Computed values

With DFT (LDA), we obtain for sodalite-type magnesium monoxide (remark: without LO-TO splitting) a highest-frequency Γ mode without LO–TO splitting of 712 cm^-1. When MgO (rocksalt, Fm-3m) is measured, the highest zone-centre phonon is 401 cm⁻¹ (powder, IR absorption).
Calculations on BiLi2S4Y [C2/m, no. 12] with SevenNet-l3i5+D3(BJ) (machine-learned potential) (remark: without LO-TO splitting) yield a highest-frequency Γ mode without LO–TO splitting of 296 cm^-1.
Calculations on N2NbTa [Imm2, no. 44] with PET-MAD-S 1.6+D3(BJ) (machine-learned potential) (remark: without LO-TO splitting) yield a highest-frequency Γ mode without LO–TO splitting of 646 cm^-1.
With MACE-MPA-0 (machine-learned potential), we obtain for BaCaRuO4 [I4mm] (remark: without LO-TO splitting) a highest-frequency Γ mode without LO–TO splitting of 578 cm^-1.
With GFN1-xTB (tight binding), we obtain for Sn2GeSi [R3m] (at 1 GPa) (remark: without LO-TO splitting) a highest-frequency Γ mode without LO–TO splitting of 397 cm^-1.
Calculations on TaTiAl2 [I4/mmm] with DFT-PBE (remark: without LO-TO splitting) yield a highest-frequency Γ mode without LO–TO splitting of 314 cm^-1.
With DFT-PBEsol, we obtain for CMgSeSn [R3m, no. 160] (under uniaxial strain of -2.4% in the [11-20] direction, other dimensions fixed) (remark: without LO-TO splitting) a highest-frequency Γ mode without LO–TO splitting of 638 cm^-1.
Calculations on Ni3Sb [P63/mmc] (+0.5% biaxial strain in the (0001) plane) with DFT-PBEsol (remark: without LO-TO splitting) yield a highest-frequency Γ mode without LO–TO splitting of 268 cm^-1.
With DFT (LDA), we obtain for aluminium nitride [P63/mmc, no. 194] (remark: without LO-TO splitting) a highest-frequency Γ mode without LO–TO splitting of 892 cm^-1. In experiments on AlN (F-43m), the highest zone-centre phonon is 646 cm⁻¹ (film, infrared spectroscopic ellipsometry).
With PET-OMAD-S (machine-learned potential), we obtain for Ag9AuIn2 [Cmmm, no. 65] (remark: without LO-TO splitting) a highest-frequency Γ mode without LO–TO splitting of 163 cm^-1.
Calculations on AsIn2P [P-4m2, no. 115] (under an applied pressure of 1 GPa) with PET-OMAD-S (machine-learned potential) (remark: without LO-TO splitting) yield a highest-frequency Γ mode without LO–TO splitting of 304 cm^-1.
With DFT (r2SCAN), we obtain for ZrSnTe [P4/nmm] (remark: without LO-TO splitting) a highest-frequency Γ mode without LO–TO splitting of 211 cm^-1.
Calculations on Al4BaSi3 [P4/mmm, no. 123] with SevenNet-l3i5 (machine-learned potential) (remark: without LO-TO splitting) yield a highest-frequency Γ mode without LO–TO splitting of 309 cm^-1.
Calculations on Ga2AlAs3 [Imm2] (+3% uniaxial strain along [010], other dimensions held) with GFN1-xTB (tight binding) (remark: without LO-TO splitting) yield a highest-frequency Γ mode without LO–TO splitting of 306 cm^-1.
Calculations on CaF4Pb [P4/mmm, no. 123] with DFT-PBE (remark: without LO-TO splitting) yield a highest-frequency Γ mode without LO–TO splitting of 352 cm^-1.
Calculations on Mg2O6SiTi [R3, no. 146] with rigid-ion Morse (force field) (remark: without LO-TO splitting) yield a highest-frequency Γ mode without LO–TO splitting of 857 cm^-1.